ordered GeTe0.75Se0.25 (P2/c) was studied in HSE06, where its complexity factor of the holes in HSE06 equals 2.7, its hole mass in HSE06, in the lightest direction equals 0.06 mₑ, its hole mass in HSE06, in the heaviest direction equals 0.36 mₑ, its least vertical distance from the holes' band to the next, near its edge, in HSE06 equals 0.04 eV, its assured complexity factor of the holes in HSE06 equals 2.7 and its assured density-of-states mass of the holes in HSE06 equals 0.19 mₑ.

A (0001) slab of Bi2Cd5 (R-3m) was studied in r2SCAN+D4, where its work function equals 4.1 eV.

As6HfTa4W (P3m1) was studied in r²SCAN, where its energy of formation equals -0.6 eV per atom.

Within r2SCAN, from the Fermi surface, Au5Sb2 (R-3m) is found to have a mean plasma frequency in r2SCAN of 6.93 eV.

InNbRu2 (Fm-3m) (temperature: 300) was studied in Boltzmann equation in r2SCAN+rVV10, where its mean width of the phonons, as a share of their frequency, at 300 K by the Boltzmann equation in r2SCAN equals 0.32 % and its share of the lattice thermal conductivity that is tunnelling between modes at 300 K by the Boltzmann equation in r2SCAN equals 0.99 %.

diamond-cubic Ge (Fd-3m) was studied in r²SCAN, where its shear modulus equals 55 GPa and its Young's modulus equals 132 GPa. In experiments on it, the shear modulus is 55.3 GPa and the Young's modulus is 138 GPa.

Within Boltzmann equation in the hybrid HSE06, Ba3S6Sc2 (R-3c) (temperature: 300) is found to have a mean lattice thermal conductivity at 300 K by the Boltzmann equation in HSE06 of 2.09 W/(m K), a lattice thermal conductivity in its worst direction at 300 K by the Boltzmann equation in HSE06 of 1.58 W/(m K), a ratio of the best direction's lattice thermal conductivity to the worst's at 300 K by the Boltzmann equation in HSE06 of 1.96, a mean width of the phonons, as a share of their frequency, in HSE06 at 300 K of 2.8 % and a share of the lattice thermal conductivity that is tunnelling between modes in HSE06 at 300 K of 15 %.

Within strained cells' levels (r2SCAN, without spin-orbit coupling), chalcopyrite MgSb2Sn (temperature: 600, bands: hse06, carriers: holes, doping: 19) is found to have a holes' deformation potential of 1.8 eV.

Within r2SCAN+rVV10, As2Sc3Te (P-3m1) is found to have a shear modulus of 58 GPa and a Young's modulus of 141 GPa.

The (11-20) surface of C40 TaSi2 (P6222) was studied in r2SCAN+rVV10, where its surface energy equals 2.6 J/m².

MgSb2Si (I-42d) (temperature: 300) was studied in Boltzmann equation in PET-MAD, on a structure that the potential relaxed and DFT didn't, where its mean lattice thermal conductivity at 300 K by the Boltzmann equation in a learned potential equals 10.47 W/(m K), its lattice thermal conductivity in its best direction at 300 K by the Boltzmann equation in a learned potential equals 11.24 W/(m K), its lattice thermal conductivity in its worst direction at 300 K by the Boltzmann equation in a learned potential equals 10.08 W/(m K), its ratio of the best direction's lattice thermal conductivity to the worst's at 300 K by the Boltzmann equation in a learned potential equals 1.11, its mean lattice thermal conductivity with one isotope of each element at 300 K by the Boltzmann equation in a learned potential equals 10.65 W/(m K) and its mean width of the phonons, as a share of their frequency, at 300 K by the Boltzmann equation in a learned potential equals 0.50 %.

Within r²SCAN, the (11-21) surface of Ni2Ge (P-62m) (no spin) is found to have a surface energy of 1.5 J/m².

Within HSEsol, CrSe2Zn (P-4m2) is found to have an energy of formation of -0.7 eV per atom.

BiGaO4 (Cmmm) was studied in r²SCAN, where its bulk modulus equals 181 GPa.

LiS2V (P63/mmc) was studied in r2SCAN+rVV10, where its largest atomic moment equals 1.13 μB, its magnetisation equals 0.00 T and its lead of parallel spins over the best other order equals -56 meV per magnetic atom.

ordered In0.5Al0.5N (Pna21) was studied in r2SCAN+rVV10, quasi-harmonic to first order, where its mean linear thermal expansion at 300 K by r2SCAN equals 3.5 10⁻⁶/K, its mean linear thermal expansion from 300 to 1000 K by r2SCAN equals 5.1 10⁻⁶/K, its mean Grüneisen parameter at 300 K by r2SCAN equals 0.81 and its thermal pressure coefficient at 300 K by r2SCAN equals 1.82 MPa/K.

NbO5Pa (Pbcm) was studied in HSE06, where its calculated least direct gap equals 4.17 eV.

NTe2Zr2 (P-3m1) was studied in r²SCAN, where its bulk modulus equals 39 GPa.

Within PBEsol, Hf2LuMgN4 (Imma) is found to have a bulk modulus of 217 GPa.

CaMnAlF7 (P2/m) was studied in PBEsol, where its shear modulus equals 31 GPa and its Young's modulus equals 80 GPa.

Within r2SCAN+rVV10, wurtzite CdSe (temperature: 300) is found to have a lattice thermal conductivity along c at 300 K by the Boltzmann equation in r2SCAN of 5.56 W/(m K). When CdSe (P63mc) is measured, the thermal conductivity is 6.9 W/(m K) (hexagonal, point group 6mm, single crystal, along c, 293 K).

AuSb2 (Pa-3) was studied in r2SCAN+rVV10, where its density equals 9.73 g/cm³, its energy above competing phases equals -48 meV/atom, its cohesive energy equals 3.19 eV/atom and its states at Fermi level equals 0.40 per eV per atom. Experimentally, it has a density of 9.91 g/cm³ (aurostibite, calculated from X-ray cell).

MgO8Sb2Ti (Immm) (temperature: 300, grain: 20) was studied in HSE06, where its lattice thermal conductivity along c at 300 K by the Boltzmann equation in HSE06 equals 26.63 W/(m K).

cubic BP (carriers: holes, per-atom: 0.1) was studied in r²SCAN, where its superconducting temperature with 0.1 holes per atom in r2SCAN equals 2.9 K, its superconducting temperature by anisotropic theory with 0.1 holes per atom in r2SCAN equals 3.0 K, its electron-phonon coupling λ with 0.1 holes per atom in r2SCAN equals 0.41 and its logarithmic mean energy of the phonons that couple with 0.1 holes per atom in r2SCAN equals 60.9 meV.